Computed values

When Ta2O5 (Amm2) is measured, the band gap is 4.0 eV (powder, diffuse reflectance). Ta2O5 (tantala) [Pbam, No. 55] was studied in HSE06, where its calculated smallest direct gap equals 4.558 eV and its energy relative to the Cmmm structure equals 74.33 meV/atom.
NbV3Pd8 [C2/m] was studied in r2SCAN, where its elastic Debye temperature equals 376.8 K.
In2GaAlP4 [I-4] was studied in r2SCAN, where its highest zone-centre vibration of the computed cell equals 430.6 cm⁻¹ and its energy of mixing from In3AlP4 and Ga3AlP4 in the I-42m structure equals 3.827 meV/atom.
PdNi2Cr [P4/mmm, No. 123] was studied in PBEsol+DMFT, where its largest lasting moment of a d shell in the paramagnet equals 3.693 μB and its largest instantaneous moment of a d shell equals 3.907 μB.
GaIn4PAs4 [R3m, No. 160] (+3% biaxial strain in the (0001) plane) was studied in r2SCAN, where its lattice constant a equals 4.356 Å, its lattice constant c equals 51.05 Å, its density equals 5.104 g/cm³, its mean distance to the nearest neighbour equals 2.584 Å, its shortest distance from Ga to its first shell of neighbours equals 2.367 Å and its longest distance from Ga to its first shell of neighbours equals 2.612 Å.
Ru2Cu2Zn3Cd [Fmmm] (+2% biaxial strain in the (001) plane) was studied in SevenNet-0 (machine-learned potential), where its lowest optical phonon at the zone centre (negative if imaginary) equals 43.09 cm⁻¹.
Within HSE06, ZrAg3NaTe4 [P-43m, No. 215] is found to have a calculated band gap of 2.38 eV.
Ga4BAs3Sb2 [Cm, No. 8] was studied in r2SCAN, where its hole mass (harmonic mean over directions) equals 0.113 m_e.
Al4GaAs3P2 [R3m, No. 160] was studied in PBEsol, where its elastic constant C13 equals 40.06 GPa, its elastic constant C33 equals 151.8 GPa, its elastic constant C44 equals 37.53 GPa, its Poisson's ratio (Hill average) equals 0.266, its Vickers hardness (empirical estimate) equals 6.452 GPa and its longitudinal speed of sound in a polycrystal equals 6.154 km/s.
Within HSE06, AuNb2Hf [P4/mmm, No. 123] (remark: doubtful) is found to have a mean Fermi velocity of 3.564 10⁵ m/s.
OsRe7 [P-6m2, No. 187] was studied in PBEsol, where its density of states within about 0.4 eV of the Fermi level equals 0.790 states/eV per atom, its shear modulus (Hill average) equals 204.9 GPa, its Young's modulus (Hill average) equals 526.5 GPa, its highest zone-centre vibration of the computed cell equals 208.1 cm⁻¹, its energy of mixing from Re and Os in the P63/mmc structure equals -31.39 meV/atom and its Poisson's ratio (Hill average) equals 0.285.
BiInS4 [P2/c, No. 13] was studied in r2SCAN, where its density equals 5.038 g/cm³, its mean distance to the nearest neighbour equals 2.405 Å, its lattice constant a equals 5.928 Å, its lattice constant b equals 7.267 Å, its lattice constant c equals 6.926 Å and its β of the conventional cell equals 92.93 °.
CuPt-type AlInP2 (at 6 GPa) was studied in r2SCAN, where its volume equals 21.5 Å³/atom.
When TiB (Pnma) is measured, the band gap is 0 eV (a metal, no gap). Within LDA, TiB [Cmcm] is found to have a calculated band gap of 0.00 eV.
Ti3InN2 [P63/mmc] was studied in PBEsol, where its volume equals 12.4 Å³/atom.
HgCdC4N4Se2S2 [C2, No. 5] was studied in EV93, where its mean electron mass equals 1.58 m_e.
LaLiOSe [P4/nmm] was studied in r2SCAN+D3(BJ) (remark: without LO-TO splitting), where its top optical phonon equals 493 cm-1.
Within r2SCAN, AlInLaGe2 [P3m1, No. 156] (on the lattice of SrInAlGe2) is found to have a density of states within about 0.2 eV of the Fermi level of 0.445 states/eV per atom, a Drude plasma energy (mean over directions) of 3.973 eV, a Drude plasma energy (along c) of 2.779 eV, a resistivity times mean free path, ρλ (mean over directions) of 18.83 10⁻¹⁶ Ω m², a resistivity times mean free path, ρλ (in the basal plane) of 15.29 10⁻¹⁶ Ω m² and a resistivity times mean free path, ρλ (along c) of 35.15 10⁻¹⁶ Ω m².
Within LDA, Co3V2 [I4/mmm, No. 139] is found to have a volume of 10.7 Å³/atom.
Within MACE-MPA-0 (machine-learned potential), Sr2SeH2 [P-3m1, No. 164] is found to have an energy of formation of -1.18 eV/atom.
In experiments on BN (P63/mmc), the highest zone-centre phonon is 1366 cm⁻¹ (hexagonal, AA' stacking, Raman spectroscopy). Within rVV10, h-boron nitride [P6_3/mmc, No. 194] (remark: without LO-TO splitting) is found to have a top optical phonon of 1321 cm-1.
Within vdW-DF2, AlSc3N4 [C2/m, No. 12] (+0.75% biaxial strain in the (001) plane) is found to have a calculated band gap of 0.53 eV.
Within r2SCAN, MnSr2O2Cl2 [I4/mmm, No. 139] (+0.8% uniaxial strain along [001]) is found to have a lowest optical phonon at the zone centre (negative if imaginary) of 88.00 cm⁻¹.
In4BSb5 [Imm2, No. 44] (-0.5% biaxial strain in the (001) plane) was studied in HSE06, where its volume equals 30.8 Å³/atom.
Within r2SCAN-L, TaTiGe [I4/mmm, No. 139] (remark: doubtful: it includes the strain energy of another functional's geometry) is found to have an energy of formation of -0.44 eV/atom.
Within PBEsol, Cs2BiF6 [P-3m1] is found to have a volume of 20.3 Å³/atom.
Within HSE06, V2NbHfC4 [P2/m, No. 10] is found to have a calculated band gap of 0.00 eV.
Within HSE06, D1a Ni4Mo is found to have a density of states within about 0.2 eV of the Fermi level of 0.616 states/eV per atom.
Al2In2P3N [Pmm2, No. 25] was studied in PET-OMat-S+D3(BJ) (machine-learned potential), where its volume equals 19.8 Å³/atom.
Within r2SCAN, rocksalt scandium monosulfide is found to have a density of states within about 0.4 eV of the Fermi level of 0.489 states/eV per atom.
Within PBEsol, TaNb2C2 [P4/mbm] is found to have a calculated band gap of 0.00 eV.
In the lab, CaC2 (P-1) shows a volume of 16.32 Å³/atom (diffraction). calcium carbide-III was studied in PET-OMAD-S (machine-learned potential), where its volume equals 15.7 Å³/atom.